First-principles data

Formula	Symmetry	Theory	Cell volume per atom [Å³/atom]	measured
K₄Ag₃Br₁₀	I4/mmm, #139	r2SCAN+rVV10	30.8	-
HfZrAs2Te2	Imm2	r²SCAN	23.8	-
Sr₁₂Ti₈O₂₇	P1̄, #2	r2SCAN+U	13.3	-
Ti₂RhPt₅	Pbam, #55	r²SCAN	14.8	-
Na₆IF₁₂	R3̄, #148	r²SCAN	14.8	-
FeZnSb₂	P3̄m1, #164	r²SCAN	20.7	-
LuTi₂Ga₄	I4/mmm, #139	r²SCAN	17.2	-
Ce₁₁O₂₀	P1̄, #2	r2SCAN+U	14.8	volume = 14.75 Å³/atom (diffraction)
La4IrSn	C2/c	r²SCAN	32.0	-
Au₆Sn₂Bi	C2/c, #15	r²SCAN	22.1	-
CuNiGaF6	P-31c	r2SCAN+U	11.8	-
CaZrRh	P4/nmm, #129	r²SCAN	24.8	-
NbWMo₂	P4/mmm, #123	r²SCAN	16.2	-
InIBr	C2, #5	r2SCAN+rVV10	39.8	-
CsTlCdF₆	Imma, #74	r²SCAN	20.4	-
K2Sc2TiS6	C2/m	r²SCAN	23.9	-